Calculated properties

## Na₃TlF₆ (space group No. 14)
r2SCAN, of the electrons alone, at long wavelengths results
refractive index: 1.459
birefringence: 0.019

## Li2HfN2 (space group P-3m1)
r2SCAN, of the electrons alone results
refractive index: 2.536
birefringence: 0.495

## ZrV2O6Cl2 (space group P-3m1)
r2SCAN, of the electrons alone, at long wavelengths results
refractive index: 1.969
birefringence: 0.044

## RuSi₄P₄ (space group No. 1)
r2SCAN, of the electrons alone, at long wavelengths results
refractive index: 3.670
birefringence: 0.101

## magnesium hydride (space group No. 146)
r2SCAN, of the electrons alone, at long wavelengths results
refractive index: 1.842
birefringence: 0.000
expt.: MgH2 (alpha, rutile type, P42/mnm): refractive index 1.95 (at 589.3 nm, in the basal plane, optical measurement)

## TiGeO₄ (space group No. 65)
r2SCAN, of the electrons alone, at long wavelengths results
refractive index: 2.319
birefringence: 0.268

## LiAlF4 (space group Cccm)
r2SCAN, of the electrons alone, at long wavelengths results
refractive index: 1.332
birefringence: 0.014

## chernovite-(Y) (yttrium arsenate)
r2SCAN, of the electrons alone, at long wavelengths results
refractive index: 1.828
birefringence: 0.117

## CsNaAc₂O₄ (space group No. 156)
r2SCAN, of the electrons alone, at long wavelengths results
refractive index: 1.903
birefringence: 0.118

## lithium tungstate (space group No. 82)
r2SCAN, of the electrons alone, at long wavelengths results
refractive index: 1.643
birefringence: 0.065
expt.: Li2WO4 (R-3): refractive index 1.658 (powder, at 589 nm, in the basal plane, grain immersion)

## Ca₂ZnN₂ (space group No. 139)
r2SCAN, of the electrons alone, at long wavelengths results
refractive index: 2.394
birefringence: 0.401

## CdSbSe₂I (space group No. 160)
r2SCAN, of the electrons alone, at long wavelengths results
refractive index: 3.269
birefringence: 1.069